Simulation summary

At the PBEsol level, the (0001) facet of hexagonal lanthanum chloride (8.6 Å thick film) shows an average nearest-neighbor distance of 2.781 Å, a slab thickness between the outermost nuclei of 6.870 Å and a shortest interatomic distance d$_{min}$ of 2.748 Å.

According to HSEsol, a sheet of W4S3O5 (Cm) (2 layers) (remark: doubtful) has an EA of 3.78 eV.

According to RPBE, the (001) facet of Sc$_2$AlN$_3$ (#139) (19.6 Å thick film) has an EA of 2.50 eV.

At the WC level, the (100) surface of Co2NiSi6 (Immm) (5.7 Å film) (remark: doubtful: it includes the strain energy of another functional's geometry) shows a surface formation energy of 1.94 J/m^2.

According to TPSS, HfSnO$_4$ (#65) has a calculated bandgap energy of 2.70 eV.

According to rVV10, the (100) facet of Ga$_2$AlSb$_3$ (#44) (8.7 Å thick film) has an EA of 4.10 eV.

According to r2SCAN+D4, the neutral point defect $\mathrm{Te_{Se}}$ (next to 3 Cd and 1 Zn) in Cd$_3$ZnSe$_2$Te$_2$ (#156) (32-atom supercell, elemental reference states) (remark: doubtful: it includes the strain energy of another functional's geometry) has a defect formation energy of 0.51 eV.

At the PBE+U+D3(BJ) level, rutile (titanium dioxide) shows a V/N of 10.6 Å^3/atom. Experimentally, TiO2 (P42/mnm) has a volume of 10.39 Å³/atom (300 K, diffraction).